Compound  Space group  Case  Method  Remark  Result  experiment
In₈P₃As₅  Amm2, No. 38  ordering with Amm2 symmetry, 54% of pairs unlike  PBEsol  -  mean atomic volume 27.2 A^3/atom  -
Mg₅Ge₃H  I4/mcm, No. 140  -  PBE  -  crystallographic density Dx 3.504 g/cm^3; avg. NN distance rNN 2.345 angstrom; a-axis length 6.930 angstrom; c lattice constant 13.44 angstrom; mean first-shell distance at the Mg site 2.399 angstrom  -
hcp Ag  P6₃/mmc, No. 194  ε_biax = -1.5% in the (0001) plane  PET-OMat-S (machine-learned potential)  -  lowest optical phonon frequency at Γ (imaginary shown as negative) 60.58 cm-1  -
WMo  Cmmm  -2% biaxial strain in the (100) plane  r2SCAN  -  total DOS at the Fermi energy 0.476 states/eV per atom; Fermi-surface average of vF 8.630 10⁵ m/s  -
ZrPI  -  free-standing 2D crystal, +3% in-plane biaxial strain  PET-MAD-S 1.6 (machine-learned potential)  without LO-TO splitting  highest Γ-point phonon frequency 287 cm-1  -
SiO₂  Ima2, No. 46  biaxially strained by +2% in the (001) plane, cell otherwise fixed  PBEsol  -  avg. NN distance rNN 1.622 angstrom; shortest bond length from O to its first coordination sphere 1.619 angstrom; distance from oxygen to the furthest atom in its first coordination sphere 1.632 angstrom  -
MoReMnB2  Pnnm  -  PBE  -  E_f -0.35 eV per atom  -
wurtzite GaAs  -  ε_biax = -3% in the (0001) plane  PBE  without LO-TO splitting  highest Γ-point phonon frequency 271 cm-1  GaAs (P63mc): highest zone-centre phonon 267 cm⁻¹ (nanostructure, Raman scattering at room temperature)